First-principles data

[PBEsol+DMFT] Sr2MnMgO2Se2 in #8: computed energy gap = 2.83 eV
[HSE06] B2 MnPd in Pm-3m, +1.2% biaxial strain in the (001) plane (remark: not the ground state): computed energy gap = 0.00 eV; vs observed: unstrained MnPd (P4/mmm): band gap = 0 eV (metallic, no gap)
[r2SCAN+SOC] HfWTi2Si4 in Pm, on the lattice of HfZrTi2Si4: computed energy gap = 0.00 eV
[AK13] thallium hexachloroplatinate in #225: computed energy gap = 2.27 eV
[PBEsol] Ba2CdWO6 in #87, pressure: 6 GPa: computed energy gap = 3.11 eV
[HSE06] Li2S in Pnma, -0.5% biaxial strain in the (100) plane: computed energy gap = 4.93 eV
[PBEsol] RbYS2 in #164: computed energy gap = 2.26 eV; vs observed: RbYS2 (R-3m): band gap = 4.04 eV (doped, band edge in photoluminescence excitation)
[DD-r2SCANH] MgHgO2 in #166, pressure: 8 GPa: computed energy gap = 3.51 eV